Simulation summary

* tetragonal ZnP$_{2}$, -2.25% uniaxial strain along [001]: hybrid DFT (HSE06) calculated E$_{g}$ 2.10 eV [observed: unstrained ZnP2 (P41212): band gap 2.18 eV (single crystal, 293 K)]
* TaHfK$_{2}$O$_{6}$ [Fm$\bar{3}$m]: SevenNet-l3i5 (machine-learned potential) arithmetic mean of the Voigt and Reuss shear moduli 79.09 GPa, Young's modulus (Voigt–Reuss–Hill average) 204.3 GPa, C11 328.8 GPa, C12 80.97 GPa, C44 58.10 GPa, ν$_{VRH}$ 0.292